crystal  space group  system  theory  remark  result  experiment
MnMgC₂O₆  R-3  -  GGA-PBE  -  ρ 3.283 g/cm³; average distance from each atom to its closest neighbor 1.473 Å; unit-cell parameter a 4.749 Å; unit cell dimension c 15.48 Å; mean Mg-site bond distance (CN = 6) 2.118 Å  -
HfZr3N4  C2/m  +1.6% uniaxial strain along [010]  LAK  -  N(E) within ~0.2 eV of EF 0.307 states/eV per atom  -
SrZrO₃  Pm-3m  using the SrTiO₃ cell parameters  WC  -  electron band mass 0.41 m_0  -
Na₄Br₃Cl  Pm-3m  -  HSE  -  theoretical minimum direct band gap 5.509 eV  -
TaTiSi₂  Cmmm  -  GGA-PBEsol  -  volume per atom 14.9 Å³ per atom  -
KLaC₂O₆  Cm  -  GGA-PBEsol  -  minimum distance from C to its nearest neighbors 1.250 Å; longest center-to-vertex distance in the C coordination polyhedron 1.320 Å  -
Ta₃Mo₃N₄  P4mm  -  GGA-PBE  -  N(E) within ~0.2 eV of EF 0.335 states/eV per atom  -
In₆GaAlN₈  Pm  ε_biax = -1% in the (001) plane  GGA-PBE  -  unit-cell parameter a 5.964 Å; unit-cell parameter b 3.443 Å; unit cell dimension c 11.41 Å; ρ 6.362 g/cm³; average distance from each atom to its closest neighbor 2.070 Å; minimum distance from Al to its nearest neighbors 1.883 Å  -
Sr₂FePtO₆  P4/mmm  -  DFT-LDA  doubtful: it includes the strain energy of another functional's geometry  heat of formation -1.99 eV atom⁻¹  -
In₄TeSe₂S  P3m1  -  PBE+D3(BJ)  doubtful: the gap is so narrow that the bands may be inverted  orientationally averaged effective hole mass (harmonic average) 0.098 m_0  -
LaNi₃Pb₂  P6/mmm  using the LaRu₃Pb₂ cell parameters  GGA-PBE  doubtful  magnetic moment per atom 0.00 μ_B/atom  -
Nb₂CN  P-3m1  ε_biax = +2% in the (0001) plane  GGA-PBEsol  -  unit-cell parameter a 3.073 Å; unit cell dimension c 5.365 Å; ρ 8.016 g/cm³; average distance from each atom to its closest neighbor 2.217 Å; minimum distance from N to its nearest neighbors 2.239 Å; longest center-to-vertex distance in the N coordination polyhedron 2.239 Å  -
ZrTi₃O₈  C222  under +1.2% shear between [100] and [010]  GGA-PBE  -  minimum distance from Zr to its nearest neighbors 2.059 Å; longest center-to-vertex distance in the Zr coordination polyhedron 2.126 Å  -
MgGeN₂  P3m1  under +6.75% shear between [1-100] and [0001]  GGA-PBE  -  minimum optical phonon frequency ω_min at the Γ point (imaginary modes negative) 154.0 cm-1  -
ZrSi5Ge6  Pmm2  -  GGA-PBE  doubtful: it includes the strain energy of another functional's geometry  heat of formation 0.16 eV atom⁻¹  -
SnSc₂Te₄  R-3m  using the GeSc₂Te₄ cell parameters  rVV10  -  B0 45 GPa  -
Hg₂In  I4/mmm  -  GGA-PBEsol  -  unit-cell parameter a 3.683 Å; unit cell dimension c 10.72 Å; ρ 11.79 g/cm³; average distance from each atom to its closest neighbor 3.149 Å  -
Ba₂SbNbTe₆  P-3m1  2 GPa  GGA-PBEsol  -  relative change in volume ΔV/V0 -5.838 %  -
Ti₂GaSi  P6₃/mmc  -  PET-OMAD-S (machine-learned potential)  -  elastic constant C44 88.76 GPa  -
Pb₂ZrTiO₆  P4mm  -  DFT-LDA  doubtful: it includes the strain energy of another functional's geometry  heat of formation -2.75 eV atom⁻¹  -
CdZnO2  Cm  -2% biaxial strain in the (001) plane  PET-MAD-S 1.6 (machine-learned potential)  -  volume per atom 13.7 Å³ per atom  -
layered hexagonal ScN  -  uniaxially strained by -2% along [0001]  GGA-PBEsol  -  minimum optical phonon frequency ω_min at the Γ point (imaginary modes negative) 286.4 cm-1  -
GaAl₂N₃  P3m1  uniaxially strained by +1% along [0001]  SevenNet-0 (machine-learned potential)  -  volume per atom 11.1 Å³ per atom  -
MnFeTe₂  P-3m1  ε_biax = +0.5% in the (0001) plane  GGA-PBEsol  -  N(E) within ~0.2 eV of EF 0.563 states/eV per atom; spin polarisation of the electronic states near the Fermi level 12.30 %; max. atomic spin moment ms 3.430 Bohr magnetons; energy difference ΔE with respect to the unstrained lattice 0.379 meV/atom; average in-plane stress (σxx + σyy)/2 (tensile > 0) 0.795 GPa  -
Ru2CoPdSi8  R3m  at 6 GPa  GGA-PBEsol  -  theoretical electronic band gap 0.00 eV  -
Au₄InGa  C2  -  r²SCAN+rVV10  doubtful: it includes the strain energy of another functional's geometry  heat of formation -0.14 eV atom⁻¹  -
Mn2NiMgAl4  Pmmm  -  GGA-PBE  -  N(E) within ~0.2 eV of EF 0.476 states/eV per atom; spin polarisation of the electronic states near the Fermi level 1.58 %; max. atomic spin moment ms 2.547 Bohr magnetons  -
SiO₂  C222₁  ε_biax = -4.5% in the (100) plane  MACE-MPA-0 (machine-learned potential)  -  volume per atom 14.2 Å³ per atom  unstrained SiO2 (C2221): volume = 15.08 Å³/atom (diffraction)
Zr₃Si₃N₈  R3  -  GGA-PBEsol  -  theoretical electronic band gap 2.42 eV  -
hexagonal BN  -  uniaxially strained by +1.5% along [0001]  non-SCC DFTB+LJ (tight binding)  -  electron band mass 0.59 m_0  -
GaAl2Sb3  Cc  -  PBE+D3(BJ)  -  theoretical electronic band gap 1.00 eV  -
Li₃TlTe₃  Pm-3m  -  GGA-PBE  -  unit-cell parameter a 6.025 Å; ρ 4.616 g/cm³; average distance from each atom to its closest neighbor 3.013 Å; minimum distance from Tl to its nearest neighbors 3.013 Å; longest center-to-vertex distance in the Tl coordination polyhedron 3.013 Å  -